DFT results

| Crystal | Space group | Case | lab value | Functional | Remark | Result |
|---|---|---|---|---|---|---|
| ilmenite-type MnSnO3 | R-3 | -2.25% biaxial strain in the (0001) plane, other dimensions held | - | DFT (LDA) | - | largest local spin magnetic moment μ_spin 4.703 Bohr magnetons |
| SiSbCl | P3m1 | - | - | MACE-MPA-0 (machine-learned potential) | doubtful: it includes the strain energy of another functional's geometry | formation energy 0.00 eV per atom |
| Ti₂Pt₂GeSi | Pmn2₁ | - | - | MACE-MPA-0 (machine-learned potential) | without LO-TO splitting | top zone-centre optical mode 363 cm-1 |
| InGa₂N₃ | Cm | (100) in-plane biaxial strain of -1% | - | DFT (PBE) | - | average volume per atom 13.0 Å3/atom |
| cubic Ag2O | Pn-3m | - | highest zone-centre phonon 540 cm⁻¹ (powder, 300 K, far-infrared absorption) | DFT (PBE) | without LO-TO splitting | top zone-centre optical mode 514 cm-1 |
| Mo₄IrPt₂Ag | Pmm2 | (001) in-plane biaxial strain of +0.75% | - | DFT (PBE) | - | DOS within ~0.2 eV of E_F 0.748 states/eV per atom; strain energy 2.713 meV per atom; average in-plane normal stress (+ tensile, − compressive) 3.725 GPa |
| 1T-TiSSe | - | - | - | DFT (LDA) | - | DOS within ~0.2 eV of E_F 0.252 states/eV per atom; mean magnitude of the group velocity on the Fermi surface 3.560 10⁵ m/s |
| WMoS₄ | P6̄m2 | (0001) in-plane biaxial strain of +4.5% | - | GFN1-xTB (tight binding) | doubtful: it relaxed to a cell whose proportions differ from the given one's by over 8% | strain energy 43.15 meV per atom; average in-plane normal stress (+ tensile, − compressive) 8.267 GPa |
| ZrGe₂WO₈ | Cmm2 | - | - | MACE-MPA-0 (machine-learned potential) | - | shear modulus (VRH average) 94.17 GPa; polycrystalline Young's modulus (Hill) 240.5 GPa |
| Li₂AgSn | Fm3̄m | - | a = 6.565 Å (diffraction) | DFT (PBE) | - | crystallographic density D_x 5.710 g/cm³; average nearest-neighbor distance ⟨d_NN⟩ 2.832 angstrom; length of lattice vector a 6.540 angstrom; ⟨d⟩ from the Li site to its 8 NNs 2.832 angstrom |
| Ni3TeP3Cl3 | R3 | -1.6% uniaxial strain along [0001] | - | PBE+D3(BJ) | - | ⟨ε_⊥⟩ 0.404 % |
| GeSiO₄ | C2/m | - | - | rigid-ion Morse (force field) | - | average volume per atom 8.9 Å3/atom |
| GaBAl2N4 | P3m1 | - | - | AM05 | - | electron band mass 0.39 mₑ |
| B3 aluminium antimonide | - | +1.6% uniaxial strain parallel to [110] | AlSb (F-43m): smallest direct gap 2.22 eV (single crystal, 300 K, p-type, electroreflectance) | PBE+D3(BJ) | - | calculated lowest direct band-gap energy E_dir 1.420 eV |
| Zn2InGaAl2O8 | Pm | - | - | PBEsol+D3 | doubtful | hole effective mass (harmonic mean over directions) 1.696 mₑ |
| ZnNi₃O₄ | R3̄m | - | - | mBJ | - | hole effective mass (harmonic mean over directions) 1.047 mₑ; largest local spin magnetic moment μ_spin 1.726 Bohr magnetons |
| elemental tantalum | Im3̄m | - | - | DFT (PBE) | - | DOS within ~0.2 eV of E_F 1.348 states/eV per atom; mean magnitude of the group velocity on the Fermi surface 5.880 10⁵ m/s |
| alpha-PbO2-type tin(IV) oxide | Pbcn | - | SnO2 (P42/mnm): electron mass 0.3 m_e (density-of-states) | DFT (PBEsol) | - | electron band mass 0.17 mₑ |
| InGaAlP3 | P3m1 | - | - | DFT (PBE) | - | length of lattice vector a 3.998 angstrom; c lattice constant 9.810 angstrom; crystallographic density D_x 3.722 g/cm³; average nearest-neighbor distance ⟨d_NN⟩ 2.407 angstrom; minimum first-shell coordination distance d_min of In 2.508 angstrom; largest In–ligand distance in the first coordination shell 2.577 angstrom |
| In₂Ga₂Sb₃P | R3m | +3% uniaxial strain parallel to [112̄0] | - | DFT (PBE) | doubtful | strain energy 3.670 meV per atom |
| L12 Pt₃Sn | Pm3̄m | - | - | DFT (r2SCAN) | - | DOS within ~0.2 eV of E_F 0.275 states/eV per atom; mean magnitude of the group velocity on the Fermi surface 3.241 10⁵ m/s |
| Sc₂InN₃ | Immm | -1% uniaxial strain parallel to [010] | - | PET-OMAD-S+D3(BJ) (machine-learned potential) | - | strain energy 1.125 meV per atom; uniaxial stress σ (positive in tension) -3.195 GPa |
| Na₃Ag₂ | P4/mmm | at 2 GPa | - | DFT (LDA) | - | DOS within ~0.2 eV of E_F 0.269 states/eV per atom |
| TlPbI3 | Pm-3m | - | TlPbI3 (Cmcm): band gap 2.25 eV (single crystal) | GW (G0W0@PBE) | - | calculated bandgap energy 2.08 eV |